DFT results

Compound	Space group	System	observed	Functional	Result
rock-salt erbium antimonide	-	-	volume = 28.46 Å³/atom (diffraction)	r²SCAN+rVV10	volume per atom 28.5 Å³ per atom
LuScO2	R-3m	compare: mixture	-	RPBE against the same mixture relaxed again	E_RPBE(compound) − E_RPBE(competing-phase mixture) 62 meV per atom
AlWO4	C2/m	-	volume = 9.78 Å³/atom (diffraction)	r2SCAN meta-GGA	volume per atom 9.9 Å³ per atom
CuInHfS4	Imma	-	-	r²SCAN+rVV10	ΔHf -1.13 eV per atom
AcNiAl	P4/nmm	-	-	r2SCAN meta-GGA	calculated energy band gap 0.00 eV
Zn3Ge2Te6	P3m1	-	-	r²SCAN+rVV10	volume per atom 28.1 Å³ per atom
Pd8B	Fm-3m	-	-	r2SCAN meta-GGA	calculated energy band gap 0.00 eV
Na2CaLa2V3O13	P2_1/m	(010) surface plane, on: anion	-	r²SCAN+U	H adsorption energy at an anion site -2.44 eV
NaTaN2	Pmmn	-	-	r²SCAN+rVV10	energy above the lowest-energy combination of other phases 47 meV per atom
ZrGeSi	I4_1/amd	(112) surface plane	-	r2SCAN meta-GGA	electron work function 3.99 eV
Ni6Al2O9	R-3	-	-	HSE06 hybrid DFT	calculated Eg (direct) 5.06 eV; density ρ 5.87 g/cm3
RbYO2	R-3m	-	-	r2SCAN meta-GGA	magnetic moment per atom 0.00 Bohr magnetons per atom